Simulation summary

formula; space group; system; theory; remark; result; experiment
AlB7P8; Imm2; at 0.5 GPa; PBE+D3(BJ); -; average DOS within approximately ±0.4 eV of the Fermi level 0.056 states/eV per atom; -
trigonal MgGe2PbO5; P3m1, No. 156; -; r²SCAN; doubtful: the gap is so narrow that the bands may be crossed or inverted; computed band gap 0.05 eV; -
orthorhombic TiF2Br2; Cmmm, No. 65; (010) plane strained biaxially by +1%; PBE+D3(BJ); -; "longest center-to-vertex distance in the Br coordination polyhedron 2.401 Å; lattice strain perpendicular to the (010) planes -0.219 %"; -
Na4MnCu3F12; Im-3m; -; r²SCAN; -; maximum spin magnetic moment on a single atom 4.220 Bohr magnetons; -
orthorhombic PdPtGeSi; Pmc21, No. 26; -; GGA-PBEsol; -; average DOS within approximately ±0.2 eV of the Fermi level 0.282 states/eV per atom; -
trigonal GeBiGa3Te7; P3m1, No. 156; (0001) plane strained biaxially by +0.75%; rVV10; -; computed band gap 0.00 eV; -
3C-SiC; F-43m, No. 216; ε_[001] = -1%, uniaxial; GGA-PBE; -; cell volume per atom 10.5 Å3/atom; unstrained SiC (F-43m): volume 10.35 Å³/atom (diffraction)
orthorhombic TaNbW2S8 (tantalum niobium tungsten sulfide); Cmmm, No. 65; strained +3% in shear between [001] and [100]; GFN1-xTB (tight binding); -; computed band gap 0.00 eV; -
calcite-type ZnCO3; -; -; GW (G₀W₀@PBE); -; computed band gap 5.96 eV; -
tetragonal GaAgS2; -; (001) plane strained biaxially by +1%; GGA-PBE; -; "lattice parameter along the a axis 5.842 Å; c 10.53 Å; crystallographic density Dx 4.467 g/cm³; average nearest-neighbour interatomic distance 2.395 Å; d_min(Ga–first shell) 2.334 Å; longest center-to-vertex distance in the Ga coordination polyhedron 2.334 Å"; unstrained GaAgS2 (I-42d): a = 5.755 Å, density 4.7 g/cm³
B2 AlIr; Pm-3m, No. 221; P = 5 GPa; SCAN; -; cell volume per atom 12.8 Å3/atom; -
1T-SnSSe; -; -; DFT-LDA; -; cell volume per atom 23.2 Å3/atom; -
hexagonal TiMo3N4 (titanium molybdenum nitride); P-6m2, No. 187; under biaxial strain of +3% in the (11-20) plane, other dimensions fixed; r²SCAN; -; "average nearest-neighbour interatomic distance 2.169 Å; d_min(N–first shell) 2.143 Å; longest center-to-vertex distance in the N coordination polyhedron 2.330 Å"; -
monoclinic HfSiO4; P2, No. 3; -; DFT-LDA; doubtful: it includes the strain energy of another functional's geometry; formation energy per atom -3.21 eV per atom; HfSiO4 (I41/amd): formation enthalpy -2050 kJ/mol (powder, 298 K, drop solution calorimetry)
orthorhombic intermetallic Ni3Cu3Sn2; Pmm2, No. 25; under biaxial strain of +2.4% in the (001) plane, other dimensions fixed; PET-OMat-S (machine-learned potential); -; "strain energy 13.80 meV atom⁻¹; average of the two in-plane principal stresses (tension taken as positive) 6.413 GPa"; -
Sb2TeSe; P3m1; -; r²SCAN; doubtful: it includes the strain energy of another functional's geometry; formation energy per atom -0.15 eV per atom; -